DFT results

* ScZrN2 [P4/mmm], spin-orbit: if heavy: DFT (r2SCAN) ρph(300 K) along the best-conducting direction (r2SCAN, SOC-corrected where applicable) 15.99 μΩ·cm, ρ_max/ρ_min over directions (r2SCAN, SOC-corrected where applicable) 1.39, r2SCAN Ziman electron-phonon resistivity at 77 K, SOC-corrected where applicable 1.34 μΩ·cm, temperature coefficient of the phonon-limited resistivity at room temperature (r2SCAN, with any spin-orbit correction) 0.448 % per K, r2SCAN Drude scattering time τ of electrons at room temperature, including any SOC correction 7.8 fs, r2SCAN plasma energy including any spin-orbit correction 5.95 eV
* Al3O6Sc [R3, rhombohedral]: DFT (r2SCAN) D_calc 4.00 g cm⁻³, energy above the convex hull of competing phases 56 meV/atom, cohesive energy (E_coh) 6.57 eV per atom
* Ba8Fe7GaSi4O28 [P1]: DFT (r2SCAN) average screening contribution to the O 1s shift 1.71 eV
* eta-AuSn4(111) surface [Ccce, orthorhombic]: DFT (r2SCAN) surface energy per unit area 0.43 J/m^2
* SnO [R3]: r2SCAN+rVV10 calculated band gap Eg 1.90 eV [observed: SnO (P4/nmm): band gap = 0.7 eV]
* BeIr2Ru2Si2 [Pnma, orthorhombic]: DFT (r2SCAN) frequency increase Δω of the highest Raman mode on a linear contraction of 1% 24.5 cm-1
* Au2BeSe4Si [I-4, tetragonal]: DFT (r2SCAN) D_calc 7.04 g cm⁻³, energy above the convex hull of competing phases 153 meV/atom, cohesive energy (E_coh) 3.49 eV per atom
* Ba2MoO6Ti [Fm-3m, cubic]: DFT (r2SCAN) highest magnetic moment on any atom 0.83 μB, saturation magnetisation μ_0M_s 0.00 T, magnitude of the spin polarization at the Fermi level 0.00 %, ferromagnetic stabilization energy relative to the lowest competing magnetic order -79 meV per magnetic atom
* chalcopyrite zinc tin phosphide: Boltzmann equation in r2SCAN off-diagonal share of the lattice thermal conductivity at room temperature from r2SCAN Boltzmann transport 0.45 %, ratio of maximum to minimum directional lattice thermal conductivity at room temperature from the Boltzmann transport equation with the r2SCAN functional 1.03, 300 K lattice thermal conductivity (LTC) in the lowest-κ direction from r2SCAN Boltzmann transport calculations 37.87 W/(m·K), r2SCAN Boltzmann-equation mean phonon linewidth relative to frequency at room temperature 0.36 %, r2SCAN BTE lattice thermal conductivity at room temperature, averaged over x, y and z 38.19 W/(m·K), direction-averaged κL (r2SCAN, 300 K, 20 nm grains) 4.3 W/(m·K) [observed: thermal conductivity = 4.2 W/(m K) (polycrystal, 300 K, flash thermal diffusivity)]
* Ga2Al7As9 [P63cm]: r2SCAN+rVV10 magnetic moment 0.00 μ_B/atom
* NiAs-type barium monoxide(10-10) surface: DFT (r2SCAN) surface energy per unit area 0.70 J/m^2
* AlGe2O6Tl(211) surface [I4_1/a, tetragonal]: DFT (r2SCAN) (remark: may be polar) surface energy per unit area 1.09 J/m^2
* beta-boric oxide [Cmc2_1, orthorhombic]: hybrid DFT (HSE06) calculated Eg^dir 11.01 eV
* As2CdMgZn [I4_1/acd, tetragonal]: r2SCAN+rVV10 cell volume per atom 22.8 Å^3/atom
* AuSbTe(111) surface [C2/m, monoclinic]: r2SCAN+rVV10 electron work function 4.60 eV
* francium hydride [P6_3/mmc, hexagonal]: DFT (r2SCAN) magnetic moment 0.00 μ_B/atom
* CRe8W [P3m1, trigonal]: DFT (r2SCAN) modulus of elasticity in shear 183 GPa, Young's modulus 473 GPa
* RuTeTi [F-43m, cubic]: hybrid DFT (HSE06) calculated band gap Eg 1.67 eV
* Bi4CoRh3Te4 [R3, rhombohedral], temperature: 600, bands: hse06, carriers: holes, doping: 19: phonons at Γ and the response to a field (r2SCAN+rVV10) AMSET input static dielectric constant ε0 43.2, effective PO phonon energy ħω_PO 21 meV
* wurtzite-derived magnesium germanium nitride, temperature: 300: Boltzmann equation in r2SCAN directionally averaged lattice contribution to the thermal conductivity at room temperature (DFT, r2SCAN) 65.4 W/(m·K), 300 K lattice thermal conductivity (LTC) in the lowest-κ direction from r2SCAN Boltzmann transport calculations 62.60 W/(m·K), ratio of maximum to minimum directional lattice thermal conductivity at room temperature from the Boltzmann transport equation with the r2SCAN functional 1.08, r2SCAN Boltzmann-equation mean phonon linewidth relative to frequency at room temperature 0.41 %, off-diagonal share of the lattice thermal conductivity at room temperature from r2SCAN Boltzmann transport 0.40 %
* LiBO2 [C2/m]: hybrid DFT (HSE06) calculated band gap Eg 6.87 eV [observed: LiBO2 (P21/c): optical gap = 7.56 eV (vacuum-UV transmission cutoff)]
* tetragonal SiS2 [I-42d]: ensemble Monte Carlo (on r2SCAN's valleys corrected by HSE06) electron drift velocity at 100 kV/cm 1.10 10⁷ cm/s
* AuMgSb [F-43m, cubic]: DFT (r2SCAN) phonon-limited resistivity at room temperature along the most conductive direction (r2SCAN) 26.98 μΩ·cm, ratio of the largest to the smallest principal resistivity calculated with r2SCAN 1.00, phonon-limited resistivity at 77 K from the Ziman formula (r2SCAN) 5.14 μΩ·cm, temperature coefficient of the phonon-limited resistivity at room temperature in r2SCAN 0.351 % per K, τ_Drude (300 K, r2SCAN) 29.0 fs, unscreened plasma frequency ωp from the r²SCAN functional 2.50 eV
* Ge7MnO16 [Cmmm, orthorhombic]: hybrid DFT (HSE06) (remark: the magnetic order is undecided) highest magnetic moment on any atom 2.58 μB, saturation magnetisation μ_0M_s 0.16 T, ferromagnetic stabilization energy relative to the lowest competing magnetic order 0.0 meV per magnetic atom